First-principles data

According to HSE06@PBE, the magnesium zinc oxide MgZnO₂ (space group Pmn2₁) ((001) in-plane biaxial strain of +1.6%, no out-of-plane cell relaxation) has a calculated direct band gap of 3.434 eV. Experiment gives MgZnO2 (alloy, P63mc) a band gap of 4.5 eV (film).
According to GW (G0W0@PBE), clausthalite (lead selenide) has a calculated direct band gap of 0.727 eV. Experiment gives PbSe (Fm-3m) a smallest direct gap of 0.29 eV (rocksalt, 300 K, direct).
According to HSE06@PBE, the tin cadmium oxide SnCdO₂ (space group P4mm) (external pressure of 3 GPa) has a calculated direct band gap of 1.417 eV.
At the revPBE level, cubic CaZrO3 (space group Pm-3m) shows a calculated direct band gap of 3.666 eV.
At the r²SCAN0 level, ScInGa2O6 (space group P3m1) (-0.5% biaxial strain in the (0001) plane) shows a calculated direct band gap of 4.839 eV.
At the HSE06@PBE level, the cesium lithium bismuth bromide Cs₂LiBiBr₆ (space group P4/mmm) shows a calculated direct band gap of 1.722 eV.
At the PBE0 level, the hafnium tin sulfide HfSnS₄ (space group P3̄m1) (+1.2% biaxial strain parallel to (0001)) shows a calculated direct band gap of 3.313 eV.
At the DFT-PBE level, lithium zinc niobate (LiZnNbO₄) (space group P4₁22) (-0.5% biaxial strain parallel to (100)) shows a calculated direct band gap of 3.072 eV.
According to PBE0@PBE, Mo₂S₃Se (space group P2₁/m) has a calculated direct band gap of 2.466 eV.
According to DFT-PBE, 39R-silicon carbide (space group R3m) has a calculated direct band gap of 2.945 eV. In the lab, SiC (3C, F-43m) shows a smallest direct gap of 5.8 eV (X5v-X1c critical point transition, assigned with band calculation, reflectivity).
According to r²SCAN+rVV10, gallium(II) sulfide (GaS) (space group R3̄m) (-2.4% biaxial strain parallel to (0001)) has a calculated direct band gap of 2.720 eV. In the lab, GaS (3-layer polytype, R-3m) shows a band gap of 2.55 eV (film, room-temperature photoluminescence).
At the HSE06@PBE level, ZnAl₂GeN₄ (space group Pm) shows a calculated direct band gap of 3.022 eV.
According to PBE+D3(BJ), LiH₄GaO₄ (space group P2/m) has a calculated direct band gap of 3.445 eV.
According to GW (G0W0@PBEsol), barium diselenide (BaSe₂) (space group I4/mmm) has a calculated direct band gap of 2.296 eV.
At the PBE0@PBE level, SnSSe (space group P3m1) (-1.2% [11̄00] uniaxial strain) shows a calculated direct band gap of 2.290 eV.
At the PBE0@PBE level, MgGeO₂ (space group P4mm) shows a calculated direct band gap of 3.695 eV.
According to GW (G0W0@PBE), zinc-blende SiGe (space group F4̄3m) (external pressure of 4 GPa) has a calculated direct band gap of 3.174 eV.
According to DFT-r2SCAN, SiGe₇ (space group Cm) has a calculated direct band gap of 0.191 eV.
According to WC, tungsten trioxide (WO₃) (space group P4/nmm) (-2% biaxial strain parallel to (110)) has a calculated direct band gap of 0.587 eV. In experiments on unstrained WO3 (P21/c), the smallest direct gap is 3.5 eV (direct optical gap, photoelectrochemical).
At the DFT-HSE06 level, SnSi7 (space group P-43m) shows a calculated direct band gap of 0.773 eV.
According to DFT-PBEsol, SnLa2TiO6 (space group R-3) has a calculated direct band gap of 1.167 eV.
According to SCAN, the scandium zinc tin oxide Sc₂ZnSnO₆ (space group P6̄m2) has a calculated direct band gap of 0.723 eV.
At the DFT-PBE level, a two-dimensional crystal of indium gallium telluride InGaTe₂ shows a calculated direct band gap of 1.147 eV.
According to HSE06@PBE, clinoenstatite (magnesium metasilicate) (sheared by +3.38% between the [010] and [001] axes) has a calculated direct band gap of 6.480 eV. Experimentally, unstrained MgSiO3 (enstatite, Pbca) has a band gap of 8.8 eV (300 K, normal-incidence specular reflectance).
At the HSE06@PBE level, W2S3Te (space group P3m1) shows a calculated direct band gap of 1.622 eV.
At the PBE0 level, Y₂CdS₄ thiospinel (-1.5% biaxial strain parallel to (001)) shows a calculated direct band gap of 2.815 eV.
According to revPBE, the lead bismuth telluride PbBi₄Te₇ (space group P3̄m1) has a calculated direct band gap of 0.415 eV. Experiment gives it a band gap of 0.2 eV.
At the PW91 level, Ge₆STe₅ (space group P1) (+0.5% biaxial strain parallel to (001)) shows a calculated direct band gap of 0.603 eV.
At the B3LYP level, Al₃As₂Sb (space group P3m1) shows a calculated direct band gap of 1.958 eV.
At the DFT-HSE06 level, the lithium zinc oxide Li₆ZnO₄ (space group P4₂/nmc) shows a calculated direct band gap of 5.296 eV.
At the RPBE level, SnSi₃O₈ (space group P3m1) shows a calculated direct band gap of 3.136 eV.
According to PBE+D4, Au₂BiSbS₄ (space group Cc) has a calculated direct band gap of 1.591 eV.